{"formula": "IrNaTe₂", "sg": "P6₃/mmc, #194", "case": "+0.75% biaxial strain in the (0001) plane", "xc": "DFT (PBEsol)", "remark": "without LO-TO splitting", "highest optical phonon frequency at Γ [1/cm]": 182}
{"formula": "Ga₂Mn₂S₅", "sg": "P3̄m1, #164", "xc": "DFT-LDA", "remark": "not the ground state; doubtful: it includes the strain energy of another functional's geometry", "formation energy per atom [eV atom⁻¹]": -0.53}
{"formula": "Zr₃S₂Se₄", "sg": "P3m1, #156", "xc": "revTPSS", "hole conductivity effective mass (directional harmonic mean) [m_e]": 0.270}
{"formula": "Ti3CoPt2Ge3", "sg": "R32", "xc": "r2SCAN meta-GGA", "density of states within about 0.4 eV of the Fermi energy [states/eV per atom]": 0.586, "frequency of the highest optical mode at Γ in the computed cell [1/cm]": 283.1}
{"formula": "MoYRa₂O₆", "sg": "Fm3̄m, #225", "xc": "HSE06 hybrid DFT", "average volume per atom [Å3/atom]": 15.0}
{"formula": "SnMnSr", "sg": "P4/nmm, #129", "xc": "rVV10", "average volume per atom [Å3/atom]": 27.5, "expt.": "volume = 28.01 Å³/atom (diffraction)"}
{"formula": "Ca2Bi2O7", "sg": "P-1", "xc": "mTASK", "computed bandgap energy [eV]": 2.22}
{"formula": "Al3Ga2As5", "sg": "R3m", "xc": "r2SCAN meta-GGA", "hole conductivity effective mass (directional harmonic mean) [m_e]": 0.198, "modulus of rigidity (Hill average) [GPa]": 45.93, "Young's modulus E in the Hill approximation [GPa]": 114.3, "elastic constant C11 [GPa]": 144.2, "elastic constant C12 [GPa]": 44.29}
{"formula": "GaAlIn₂Te₄", "sg": "I4̄2m, #121", "xc": "HISS", "average volume per atom [Å3/atom]": 30.7}
{"formula": "Ag9Au", "sg": "P4/mmm", "xc": "GFN1-xTB (tight binding)", "remark": "without LO-TO splitting", "highest optical phonon frequency at Γ [1/cm]": 158}
{"formula": "CdCa₃O₄", "sg": "Pmmm, #47", "case": "-0.5% biaxial strain in the (001) plane", "xc": "r2SCAN meta-GGA", "average volume per atom [Å3/atom]": 13.5}
{"formula": "SnCdAsSb", "sg": "R3m, #160", "xc": "HSE06 hybrid DFT", "elastic constant C33 [GPa]": 72.84, "elastic constant C44 [GPa]": 14.89, "Poisson's ratio (Voigt–Reuss–Hill average)": 0.296, "speed of sound (longitudinal, polycrystalline) [km s⁻¹]": 3.568, "polycrystalline transverse sound velocity [km s⁻¹]": 1.921, "Debye temperature derived from elastic moduli [K]": 201.8}
{"formula": "fluorite HfO₂", "xc": "r2SCAN meta-GGA", "remark": "doubtful", "average volume per atom [Å3/atom]": 10.8, "expt.": "volume = 11.15 Å³/atom (diffraction)"}
{"formula": "Hf4N", "sg": "Pm-3m", "case": "-1.5% uniaxial strain along [001]", "xc": "r2SCAN meta-GGA", "lowest zone-center optical phonon frequency (negative if imaginary) [1/cm]": 106.4}
{"formula": "MgCaTe₂", "sg": "R3̄m, #166", "xc": "ωB97X", "computed bandgap energy [eV]": 6.49}
{"formula": "PdSbAs", "sg": "Pmn2₁, #31", "case": "+1.6% biaxial strain in the (001) plane", "xc": "DFT-LDA", "density of states within about 0.2 eV of the Fermi energy [states/eV per atom]": 0.386, "elastic strain energy [meV/atom]": 6.477, "mean biaxial stress (tension positive) [GPa]": 3.151}
{"formula": "ZnHgBe₂Te₄", "sg": "Pmm2, #25", "xc": "HSE06 hybrid DFT", "lowest zone-center optical phonon frequency (negative if imaginary) [1/cm]": 36.43}
{"formula": "Ta₂PbO₆", "sg": "C2/m, #12", "xc": "MACE-MPA-0 (machine-learned potential)", "modulus of rigidity (Hill average) [GPa]": 46.01, "Young's modulus E in the Hill approximation [GPa]": 120.2, "Poisson's ratio (Voigt–Reuss–Hill average)": 0.306, "speed of sound (longitudinal, polycrystalline) [km s⁻¹]": 4.540, "polycrystalline transverse sound velocity [km s⁻¹]": 2.401, "Debye temperature derived from elastic moduli [K]": 321.3}
{"formula": "SnMgN₂", "sg": "I4̄2d, #122", "xc": "r2SCAN meta-GGA", "hole conductivity effective mass (directional harmonic mean) [m_e]": 0.426}
{"formula": "Al₂BaH₂", "sg": "P3̄m1, #164", "case": "on the lattice of BaGa2H2", "xc": "r2SCAN meta-GGA", "density of states within about 0.2 eV of the Fermi energy [states/eV per atom]": 0.069, "free-carrier plasma energy averaged over all directions [eV]": 1.745, "intraband plasma frequency ω_p (E ∥ ab) [eV]": 1.881, "unscreened plasma frequency along c [eV]": 1.435, "(ρλ)_avg over directions [10⁻¹⁶ Ω m²]": 94.64, "product of resistivity and electron mean free path in the ab plane [10⁻¹⁶ Ω m²]": 83.17}
{"formula": "Li₂RbSb", "sg": "R3̄m, #166", "xc": "PBEsol+D3(BJ)", "electron band mass [m_e]": 0.20}
{"formula": "Ni₅V", "sg": "P4/mmm, #123", "xc": "HSE06 hybrid DFT", "density of states within about 0.2 eV of the Fermi energy [states/eV per atom]": 0.491, "spin polarization near the Fermi level [%]": -29.08, "maximum local spin moment [μB]": 1.063}
{"formula": "AlPSe₃", "sg": "C2/m, #12", "xc": "MN15", "computed bandgap energy [eV]": 3.22}
{"formula": "ordered Sc₀.₂₅Al₀.₇₅N", "sg": "P3m1, #156", "case": "-1% biaxial strain in the (0001) plane", "xc": "r2SCAN+rVV10", "elastic strain energy [meV/atom]": 2.743, "mean biaxial stress (tension positive) [GPa]": -3.878}